Compound & Symmetry & System & Functional & Remark & Result & measured \\
\hline
CoRh6Ta & P4/mmm, no. 123 & - & HSE06 & - & calculated E_gap 0.0 eV & - \\
GaGeNaSe4 & I-4, no. 82 & - & MACE-MPA-0 (machine-learned potential) & - & bulk modulus B_0 21 GPa & - \\
Pb3Te4 & R-3m, no. 166 & - & LDA & - & electronic density of states near the Fermi level (within about 0.2 eV) 0.689 states/eV per atom & - \\
TiV2CrN4 & Cmmm & - & r2SCAN & doubtful & E_f -1.3 eV atom⁻¹ & - \\
CoCsH6Pb & Cm, no. 8 & - & PBEsol & doubtful & m_e* 0.90 m_0 & - \\
cubic antiperovskite Ca3GeO & Pm-3m, no. 221 & at 3 GPa & HSE06 & - & unit-cell parameter a 4.655 Å; density ρ 3.439 g/cm^3; average nearest-neighbour interatomic distance 2.520 Å; minimum first-shell distance around O 2.327 Å; d_max from O to its first coordination shell 2.327 Å; volumetric change -4.277 % & Ca3GeO (Pm-3m) at ambient pressure: a = 4.728 Å (diffraction) \\
AuBa2Bi3Pd4 & P-4m2, no. 115 & - & PBEsol & - & volume per atom 25 Å3/atom & - \\
CoGePt3Si3 & Pm, no. 6 & -2.4% equibiaxial strain in (010) & r2SCAN & - & electronic density of states near the Fermi level (within about 0.2 eV) 0.249 states/eV per atom; elastic strain energy 14.51 meV atom⁻¹; half-trace of the in-plane stress tensor (compression negative) -6.732 GPa & - \\
C14H16Ag2N6O8 & P-1, no. 2 & at 4 GPa & B3LYP & - & calculated E_gap 4.1 eV & - \\
SiSn & P3m1 & -2.25% biaxial strain in the (0001) plane, other dimensions held & r2SCAN & - & hole effective mass (harmonic mean over directions) 0.154 m_0; elastic strain energy 14.93 meV atom⁻¹; half-trace of the in-plane stress tensor (compression negative) -4.101 GPa & - \\
ZrNiBi & Cmcm & - & r²SCAN+D3(BJ) & - & unit-cell parameter a 3.264 Å; length of lattice vector b 19.76 Å; length of lattice vector c 4.025 Å; density ρ 9.185 g/cm^3; average nearest-neighbour interatomic distance 2.610 Å & - \\
Cs3O4Ta & I-42m, no. 121 & - & rSCAN & - & m_e* 0.48 m_0 & - \\
Y2IrZn & P4/mmm & - & SevenNet-l3i5 (machine-learned potential) & - & bulk modulus B_0 84 GPa & - \\
AlSc2Si2 & Immm, no. 71 & - & RPA@r²SCAN & - & E_f -0.7 eV atom⁻¹ & - \\
Ba3GeS4 & P4/mmm, no. 123 & - & HSE06 & - & calculated E_gap 2.0 eV & - \\
Re5Ta4Ti & P4/mmm, no. 123 & - & PBEsol & - & E_f -0.4 eV atom⁻¹ & - \\